First-principles data

Sb$_{3}$O$_{4}$F in Cc; r2SCAN; electron mass within layers: 1.1 m_e; electron density of states mass: 1.7 m_e; effective density of conduction states at 300 K: 5.7e+19 per cm³; distance to the next conduction band: 0.28 eV; hole mass: 6.0 m_e; hole mass within layers: 4.0 m_e
C12H14Cl2I4N2Pb in P21/c; r2SCAN+rVV10; electron mass within layers: 0.35 m_e; electron density of states mass: 0.96 m_e; effective density of conduction states at 300 K: 2.4e+19 per cm³; distance to the next conduction band: 0.34 eV; hole mass: 0.76 m_e; hole mass within layers: 0.51 m_e
SnTaNbO$_{6}$ in Cm; r2SCAN; electron mass within layers: 0.95 m_e; electron density of states mass: 1.7 m_e; effective density of conduction states at 300 K: 5.5e+19 per cm³; distance to the next conduction band: 0.56 eV; hole mass: 2.7 m_e; hole mass within layers: 3.6 m_e
Gd(NO$_{3}$)(OH)$_{2}$ in P2$_{1}$; r2SCAN+rVV10; electron mass within layers: 8.2 m_e; electron density of states mass: 23 m_e; effective density of conduction states at 300 K: 2.8e+21 per cm³; distance to the next conduction band of its spin: 0.00 eV; hole mass: 17 m_e; hole mass within layers: 14 m_e
Y$_{2}$CdCl$_{8}$ in C2/m; r2SCAN+rVV10; electron mass within layers: 1.6 m_e; electron density of states mass: 3.4 m_e; effective density of conduction states at 300 K: 1.6e+20 per cm³; distance to the next conduction band: 0.02 eV; hole mass: 2.7 m_e; hole mass within layers: 2.0 m_e
La4AuO4I3 in Amm2; r2SCAN+rVV10; electron mass within layers: 0.75 m_e; electron density of states mass: 0.90 m_e; effective density of conduction states at 300 K: 2.1e+19 per cm³; distance to the next conduction band: 0.58 eV; hole mass: 3.6 m_e; hole mass within layers: 3.5 m_e
Ca(OH)At in C2/m; r2SCAN; electron mass within layers: 0.27 m_e; electron density of states mass: 0.26 m_e; effective density of conduction states at 300 K: 3.4e+18 per cm³; distance to the next conduction band: 1.59 eV; hole mass: 0.76 m_e; hole mass within layers: 0.54 m_e
HfSe3 in P21/m; r2SCAN+rVV10; electron mass within layers: 0.27 m_e; electron density of states mass: 2.0 m_e; effective density of conduction states at 300 K: 7.1e+19 per cm³; distance to the next conduction band: 0.18 eV; hole mass: 0.71 m_e; hole mass within layers: 0.51 m_e; vs observed: hole mass = 1.17 m_e (along a, nano-ARPES)